- orthorhombic KAuS (potassium gold sulfide) (Pnma, no. 62): WC theoretical energy gap 2.05 eV
- TiNb2 (Cmcm): r2SCAN+SOC theoretical energy gap 0.00 eV
- cubic potassium hexafluorotantalate(V) (Fm-3m, no. 225): PBEsol atomic volume 23.4 Å3/atom
- rhombohedral CdAg intermetallic (R-3m, no. 166): r2SCAN+D3(BJ)-ATM+SOC density of electronic states g(E) within roughly 0.2 eV on either side of the Fermi level 0.269 states/eV per atom
- trigonal TiHfPtSe6 (titanium hafnium platinum selenide) (P312, no. 149): rVV10 (remark: doubtful: the gap is so narrow that the bands may be inverted) conduction-band effective mass 1.14 m_e
- ReB2-type ruthenium diboride, under uniaxial strain of +1% in the [0001] direction: r²SCAN atomic volume 8.9 Å3/atom [expt.: unstrained RuB2 (Pmmn): volume = 8.97 Å³/atom (diffraction)]
- rhombohedral BaAlGaB2O7 (R3, no. 146), under uniaxial strain of +2.4% in the [11-20] direction: r2SCAN+D4 atomic volume 15.0 Å3/atom
- monoclinic LaIn2BiTe4 (lanthanum indium bismuth telluride) (P2/m, no. 10), +3.6% (001) biaxial strain: r²SCAN distance from tellurium to the furthest atom in its first coordination sphere 3.434 angstrom, ε_⊥ (normal to the (001) plane) -4.230 %
- CsTlZrF6 (P312): HSE06 theoretical energy gap 6.30 eV
- Sr3Al2S6 (I4/mmm): HISS theoretical energy gap 1.08 eV
- hexagonal ThTlInF6 (thorium thallium indium fluoride) (P-6, no. 174), +3% (0001) biaxial strain: r²SCAN theoretical energy gap 2.85 eV
- hexagonal Zr6CoSe2 (zirconium cobalt selenide) (P-62m, no. 189): mBEEF theoretical energy gap 0.00 eV
- Y3Ag2Al (P-3m1): r²SCAN formation energy -0.39 eV atom⁻¹
- rhombohedral Sn2Ge3S2Se3 (R3m, no. 160), under 0.5 GPa pressure: PET-MAD-S 1.6 (machine-learned potential) atomic volume 24.2 Å3/atom
- cubic LiScRhP (lithium scandium rhodium phosphide) (F-43m, no. 216): PBEsol on HSE06 bands + spin-orbit coupling isotropically averaged electron mobility μ_e at 300 K 120.7 cm²/Vs, hole mobility at 300 K averaged over x, y and z 155.2 cm²/Vs
- tetragonal Cu2InAlSe4 (copper indium aluminum selenide) (I-4, no. 82), -0.75% (001) biaxial strain: LDA theoretical minimum direct band gap 0.304 eV
- CaCoOS (Cmc21), +3% shear strain between [010] and [100]: vdW-DF-cx net magnetic moment μ 0.00 μ_B/atom
- hexagonal W4GaGeC2 (P-6m2, no. 187), in the unit cell of V4GaGeC2: rSCAN density of electronic states g(E) within roughly 0.2 eV on either side of the Fermi level 0.449 states/eV per atom
- BaBi2Se4 (R-3m): HSE12 theoretical minimum direct band gap 1.351 eV
- tetragonal Ga2S2Te (I4_1md, no. 109): vdW-DF3-opt1 formation energy -0.63 eV atom⁻¹
- cubic ZrTi3Ag4In4 intermetallic (P-43m, no. 215): PBEsol+DMFT largest screened d-shell local moment in the paramagnetic phase 0.090 μB, largest instantaneous d-electron local moment 1.700 μB
- trigonal zinc(II) sulfide (P3m1, no. 156), -2% (11-20) biaxial strain: PBEsol static ε_r 8.8 [expt.: unstrained ZnS (F-43m): static permittivity = 8.9 (300 K, oscillator fit to infrared reflectivity)]
- monoclinic BiSb3STe5 (Pm, no. 6), under uniaxial strain of +2.4% in the [001] direction: r2SCAN+D3(BJ) unit-cell edge length a 7.328 angstrom, b 4.216 angstrom, lattice parameter c 10.81 angstrom, mass density 6.349 g/cm^3, average nearest-neighbour interatomic distance 2.919 angstrom, shortest center-to-vertex distance in the Bi coordination polyhedron 2.947 angstrom
- monoclinic MgZn5S2Se4 (Cm, no. 8), under uniaxial strain of -1.5% in the [001] direction: r²SCAN ΔE vs. the undeformed cell 1.642 meV per atom, σ_uniaxial (tensile > 0) -1.571 GPa